DFT results

r²SCANh predicts that rhombohedral YLaO2 (R-3m, #166) (at p = 1.5 GPa) has a cell volume per atom of 20.5 Å³/atom. PET-MAD-S 1.6+D3(BJ) (machine-learned potential) gives monoclinic SnCu2MgSeTe3 (Cm, #8) a cell volume per atom of 27.9 Å³/atom. DFT (r2SCAN) gives rhombohedral GaYSc6O12 (R-3, #148) a cell volume per atom of 12.0 Å³/atom. DFT-LDA predicts that hexagonal AlTa2 (P-62m, #189) has a cell volume per atom of 16.7 Å³/atom. HSEsol predicts that Ag2Al (Cm) has a cell volume per atom of 16.3 Å³/atom. hybrid DFT (HSE06) predicts that AlB3P2As2 (Cmm2) has a cell volume per atom of 14.8 Å³/atom. r²SCAN-L predicts that Sr2Au3Ge (R-3m) (+0.75% biaxial strain in the (0001) plane) has a cell volume per atom of 23.4 Å³/atom. DFT-LDA predicts that rock-salt InAs (Fm-3m) has a cell volume per atom of 22.1 Å³/atom. As measured, InAs (F-43m) has a volume of 27.79 Å³/atom (diffraction). rVV10 gives monoclinic ThZnBr6 (C2/m, #12) a cell volume per atom of 32.0 Å³/atom. BEEF-vdW gives rhombohedral CoV3Ta2 (R-3m, #166) a cell volume per atom of 14.5 Å³/atom. DFT (r2SCAN) gives tetragonal Tl2Te5 (I4/m, #87) a cell volume per atom of 36.7 Å³/atom. DFT-LDA gives rhombohedral Bi2Pt2Pd (R-3m, #166) ((0001) in-plane biaxial strain of +1%) a cell volume per atom of 20.7 Å³/atom.